Compound, Symmetry, Case, Method, Remark, Result, measured
TiMoN₂, #123, -, PBE, -, mean density of states in a window of roughly ±0.2 eV centred on EF 0.571 states/eV per atom; mean Fermi speed 5.451 10⁵ m/s, -
rhombohedral LaFeO₃, -, spins ferromagnetic, PBE, -, net magnetization 0.7 μB/atom, "LaFeO3 (orthorhombic perovskite, Pnma): saturation moment per atom 0.0088 μB (single crystal, in a saturating field, weak ferromagnetic moment of canted antiferromagnet, bulk)"
ordered Ga₁.₅Al₀.₅AsBi, #156, -, PET-MAD-S 1.6 (machine-learned potential), -, V/N 27 Å^3/atom, -
TaMoN₂Br₂, #187, -, PBE+D3(BJ), -, V/N 15 Å^3/atom, -
TaNbAl6, Cmmm, -, PBE, doubtful: it includes the strain energy of another functional's geometry, ΔEf -0.4 eV per atom, -
ordered AlP₀.₅As₀.₅, #216, -, LDA, doubtful: it includes the strain energy of another functional's geometry, ΔEf -0.5 eV per atom, -
HfSiO₄, #3, -0.75% uniaxial strain along [010], PET-OMAD-S (machine-learned potential), -, V/N 19 Å^3/atom, unstrained HfSiO4 (I41/amd): volume 10.73 Å³/atom (diffraction)
LuLaRu₆Si₄, #191, at 1.5 GPa, PBEsol, -, V/N 16 Å^3/atom, -
SnSSe, #164, -, HSE06@PBE, -, computed Eg 1.4 eV, "SnSSe (alloy, P-3m1): band gap 1.59 eV (nanostructure, diffuse reflectance)"
IrNiSi, #216, -, PBE, -, ΔEf 0.0 eV per atom, -
rock-salt GeSe, -, -, PBEsol, -, density ρ 5.862 g/cm3; mean nearest-neighbor separation 2.780 Å; unit cell dimension a 5.559 Å; average of the 6 shortest interatomic distances from the Se site 2.780 Å, "a = 5.73 Å (high-temperature cubic B1); GeSe (orthorhombic, Pnma): density 5.52 g/cm³"
Cs₂KCo₃F₉, #194, -, PBE+U, -, unit cell dimension a 6.113 Å; c 14.73 Å, -
Ba₂ZrPbO₆, #123, -, PBEsol, -, ΔEf -2.6 eV per atom, -
MnV2P2O10, Fdd2, -, PBE+U, -, maximum spin magnetic moment on a single atom 4.700 μ_B, -
HfVSe₄, -, sheet, PBEsol, -, mean density of states in a window of roughly ±0.2 eV centred on EF 0.460 states/eV per atom; spin polarization P close to the Fermi level 71.72 %; maximum spin magnetic moment on a single atom 1.160 μ_B, -
A15 V₃Pt, -, -, MACE-MPA-0 (machine-learned potential), -, ΔEf -0.4 eV per atom, -